First-principles data

At the r2SCAN level, AlIn2AsSb2 (I-4m2) (+4.5% biaxial strain in the (001) plane) shows a lattice constant a of 4.642 Å, a lattice constant c of 17.94 Å, a density of 4.940 g/cm³, a mean distance to the nearest neighbour of 2.722 Å, a shortest distance from As to its first shell of neighbours of 2.718 Å and a longest distance from As to its first shell of neighbours of 2.718 Å.
According to r2SCAN, LiNbO3-type magnesium titanate (R3c) (-1.5% uniaxial strain along [0001]) has a lattice constant a of 5.084 Å, a lattice constant c of 13.53 Å, a density of 3.954 g/cm³, a mean distance to the nearest neighbour of 1.895 Å, a shortest distance from Ti to its first shell of neighbours of 1.860 Å and a longest distance from Ti to its first shell of neighbours of 1.860 Å. Measurements on MgTiO3 (LiNbO3-type, R3c) find a = 5.077, c = 13.716 Å (quenched from 21 GPa and 1600 °C, measured at ambient pressure, powder X-ray diffraction). Measurements on unstrained MgTiO3 (R-3) find a density of 3.91 g/cm³ (single crystal, synthetic crystals, specific gravity).
According to r2SCAN, NbTaZr2Ge2 (Immm) has a lattice constant a of 3.838 Å, a lattice constant b of 3.898 Å, a lattice constant c of 14.95 Å, a density of 8.935 g/cm³, a mean distance to the nearest neighbour of 2.773 Å and a mean distance from Zr to its 5 nearest neighbours of 2.811 Å.
According to r2SCAN, Hg7MgSSe7 (P3m1) has a lattice constant a of 4.331 Å, a lattice constant c of 28.29 Å, a density of 7.275 g/cm³ and a mean distance to the nearest neighbour of 2.638 Å.
According to r2SCAN, Al5N2P2Sb (R3m) (+2.25% uniaxial strain along [11-20]) has a lattice constant a of 3.595 Å, a lattice constant c of 46.23 Å, a density of 3.287 g/cm³, a mean distance to the nearest neighbour of 2.111 Å, a shortest distance from Al to its first shell of neighbours of 1.859 Å and a longest distance from Al to its first shell of neighbours of 2.356 Å.
According to r2SCAN, Pd2Ni4ZnCd5 (I4/mmm) (at 1.5 GPa) has a lattice constant a of 4.181 Å, a lattice constant c of 20.25 Å, a density of 10.09 g/cm³, a mean distance to the nearest neighbour of 2.647 Å, a shortest distance from Cd to its first shell of neighbours of 2.563 Å and a longest distance from Cd to its first shell of neighbours of 3.192 Å.
According to r2SCAN, Nb5Ti (C2/m) has a lattice constant a of 9.867 Å, a lattice constant b of 4.627 Å, a lattice constant c of 5.789 Å, a density of 7.942 g/cm³, a mean distance to the nearest neighbour of 2.808 Å and a β of the conventional cell of 125.8 °.
According to r2SCAN, Nb3Pd2 (I4/mmm) (-1.5% biaxial strain in the (001) plane) has a lattice constant a of 2.753 Å, a lattice constant c of 21.39 Å, a density of 10.07 g/cm³, a mean distance to the nearest neighbour of 2.753 Å, a shortest distance from Pd to its first shell of neighbours of 2.753 Å and a longest distance from Pd to its first shell of neighbours of 2.877 Å. Measurements on unstrained Nb0.6Pd0.4 (alloy, α-Mn type, I-43m) find a density of 10.2 g/cm³.
At the r2SCAN level, Zn4WHf (F-43m) shows a lattice constant a of 7.060 Å, a density of 11.77 g/cm³ and a mean distance to the nearest neighbour of 2.631 Å.
According to r2SCAN, Ni2La2O3N (Fmmm) has a lattice constant a of 6.860 Å, a lattice constant b of 7.798 Å, a lattice constant c of 7.841 Å, a density of 7.240 g/cm³ and a mean distance to the nearest neighbour of 2.102 Å.
According to r2SCAN, Al2CuCo (Pmc2_1) has a lattice constant a of 4.027 Å, a lattice constant b of 5.028 Å, a lattice constant c of 4.869 Å, a density of 5.944 g/cm³ and a mean distance to the nearest neighbour of 2.446 Å.
At the HSE06 level, CdSe (cadmium selenide) (R3m) shows a lattice constant a of 4.347 Å, a lattice constant c of 53.17 Å, a density of 5.479 g/cm³, a mean distance to the nearest neighbour of 2.660 Å, a shortest distance from Se to its first shell of neighbours of 2.659 Å and a longest distance from Se to its first shell of neighbours of 2.665 Å. Measurements on CdSe (P63mc) find a density of 5.74 g/cm³ (300 K).
According to r2SCAN, B19 PtMo has a lattice constant a of 4.476 Å, a lattice constant b of 2.729 Å, a lattice constant c of 4.954 Å, a density of 15.97 g/cm³, a mean distance to the nearest neighbour of 2.729 Å and a shortest distance from Mo to its first shell of neighbours of 2.729 Å. As measured, it has a = 4.475, b = 2.729, c = 4.914 Å (on the paper's own axes). As measured, PtMo (phase not stated) has a density of 15.7 g/cm³ (approximate).
At the r2SCAN level, In2SbGaAlAs5 (Cm) shows a lattice constant a of 21.13 Å, a lattice constant b of 4.180 Å, a lattice constant c of 6.174 Å, a density of 5.099 g/cm³, a mean distance to the nearest neighbour of 2.515 Å and a β of the conventional cell of 100.7 °.
According to r2SCAN, AlBN2 (P-4m2) (at 7.5 GPa) has a lattice constant a of 2.772 Å, a lattice constant c of 8.140 Å, a density of 3.494 g/cm³, a mean distance to the nearest neighbour of 1.698 Å, a shortest distance from Al to its first shell of neighbours of 1.814 Å and a longest distance from Al to its first shell of neighbours of 1.822 Å.
At the r2SCAN level, Sn2CdZnP2As2 (C2) shows a lattice constant a of 8.296 Å, a lattice constant b of 11.73 Å, a lattice constant c of 5.860 Å, a density of 5.133 g/cm³, a mean distance to the nearest neighbour of 2.475 Å and a β of the conventional cell of 134.6 °.
According to r2SCAN, BaCaGa4O8 (Imm2) (at 20 GPa) has a lattice constant a of 7.756 Å, a lattice constant b of 8.821 Å, a lattice constant c of 4.903 Å, a density of 5.784 g/cm³, a mean distance to the nearest neighbour of 1.890 Å and a shortest distance from Ba to its first shell of neighbours of 2.615 Å. Measurements on BaCaGa4O8 (Imm2) find a = 8.254, b = 9.208, c = 5.161 Å (293 K, diffraction, on the paper's own axes).
At the r2SCAN level, LiInS2 (lithium thioindate) (P-4m2) shows a lattice constant a of 3.967 Å, a lattice constant c of 5.745 Å, a density of 3.413 g/cm³ and a mean distance to the nearest neighbour of 2.435 Å. Measurements on LiInS2 (Pna21) find a density of 3.44 g/cm³ (single crystal, annealed, rose-coloured).
According to r2SCAN, AlN (aluminum nitride) (R3m) (at 7.5 GPa) has a lattice constant a of 3.060 Å, a lattice constant c of 37.22 Å, a density of 3.381 g/cm³, a mean distance to the nearest neighbour of 1.868 Å, a shortest distance from N to its first shell of neighbours of 1.866 Å and a longest distance from N to its first shell of neighbours of 1.877 Å. Experiment gives AlN (point group 6mm, P63mc) at ambient pressure a density of 3.26 g/cm³.
According to HSE06, SiGeN2O (P1) (+1.5% biaxial strain in the (001) plane) has a lattice constant a of 5.365 Å, a lattice constant b of 5.543 Å, a lattice constant c of 5.682 Å, a density of 3.836 g/cm³, a mean distance to the nearest neighbour of 1.707 Å and a shortest distance from Si to its first shell of neighbours of 1.640 Å.
At the r²SCAN+rVV10 level, GeNb3C3Sn (Pmm2) (+0.5% biaxial strain in the (001) plane) shows a lattice constant a of 3.487 Å, a lattice constant b of 3.502 Å, a lattice constant c of 11.04 Å, a density of 6.234 g/cm³, a mean distance to the nearest neighbour of 2.150 Å and a shortest distance from C to its first shell of neighbours of 2.031 Å.
At the HSE06 level, Zn3Be2Se4Te (R3m) (-3% biaxial strain in the (11-20) plane) shows a lattice constant a of 3.880 Å, a lattice constant c of 47.01 Å, a density of 5.213 g/cm³, a mean distance to the nearest neighbour of 2.334 Å, a shortest distance from Be to its first shell of neighbours of 2.178 Å and a longest distance from Be to its first shell of neighbours of 2.417 Å.
At the HSE06+D3 level, C2N2 (Pbca) (at 4 GPa) shows a lattice constant a of 5.582 Å, a lattice constant b of 6.624 Å, a lattice constant c of 5.706 Å, a density of 1.638 g/cm³, a mean distance to the nearest neighbour of 1.151 Å and a shortest distance from C to its first shell of neighbours of 1.151 Å.
According to r2SCAN, Al3GaN4 (C2/m) (-1.5% biaxial strain in the (001) plane) has a lattice constant a of 9.436 Å, a lattice constant b of 2.844 Å, a lattice constant c of 5.039 Å, a density of 5.142 g/cm³, a mean distance to the nearest neighbour of 2.002 Å and a shortest distance from Ga to its first shell of neighbours of 2.047 Å.
At the r2SCAN level, AlPt2Sc3 (Immm) shows a lattice constant a of 3.586 Å, a lattice constant b of 4.368 Å, a lattice constant c of 14.49 Å, a density of 8.080 g/cm³, a mean distance to the nearest neighbour of 2.708 Å and a mean distance from Al to its 12 nearest neighbours of 2.966 Å.
According to r2SCAN, CdCa4Ba (P4/mmm) has a lattice constant a of 3.966 Å, a lattice constant c of 15.66 Å, a density of 2.763 g/cm³, a mean distance to the nearest neighbour of 3.646 Å and a mean distance from Cd to its 8 nearest neighbours of 3.333 Å.
According to r2SCAN, AuPd4 (Immm) has a lattice constant a of 2.807 Å, a lattice constant b of 3.919 Å, a lattice constant c of 14.03 Å, a density of 13.40 g/cm³, a mean distance to the nearest neighbour of 2.760 Å and a shortest distance from Pd to its first shell of neighbours of 2.748 Å.
At the HSE06 level, Zn4HgSe4Te (Imm2) shows a lattice constant a of 4.157 Å, a lattice constant b of 4.157 Å, a lattice constant c of 29.49 Å, a density of 5.903 g/cm³, a mean distance to the nearest neighbour of 2.519 Å and a shortest distance from Zn to its first shell of neighbours of 2.484 Å.
According to r2SCAN, CaV2O6 (C2/m) has a lattice constant a of 10.12 Å, a lattice constant b of 3.642 Å, a lattice constant c of 7.141 Å, a density of 3.090 g/cm³, a mean distance to the nearest neighbour of 1.781 Å and a β of the conventional cell of 103.6 °. In the lab, it shows a = 10.063, b = 3.674, c = 7.04 Å (powder, synchrotron X-ray diffraction, on the paper's own axes).
According to r2SCAN, Nb4Se3S (P-6m2) (at 15 GPa) has a lattice constant a of 6.616 Å, a lattice constant c of 3.389 Å, a density of 8.280 g/cm³, a mean distance to the nearest neighbour of 2.501 Å, a shortest distance from Se to its first shell of neighbours of 2.575 Å and a longest distance from Se to its first shell of neighbours of 2.613 Å.
At the r2SCAN level, Sc3K3Se2STe3 (Cm) (+1.6% uniaxial strain along [100]) shows a lattice constant a of 7.234 Å, a lattice constant b of 12.28 Å, a lattice constant c of 8.148 Å, a density of 3.955 g/cm³, a mean distance to the nearest neighbour of 2.893 Å and a shortest distance from Sc to its first shell of neighbours of 2.652 Å.
According to r2SCAN, CaPdNiP2 (I-4m2) (+1.2% uniaxial strain along [001]) has a lattice constant a of 4.008 Å, a lattice constant c of 9.646 Å, a density of 5.725 g/cm³, a mean distance to the nearest neighbour of 2.460 Å, a shortest distance from P to its first shell of neighbours of 2.241 Å and a longest distance from P to its first shell of neighbours of 2.384 Å.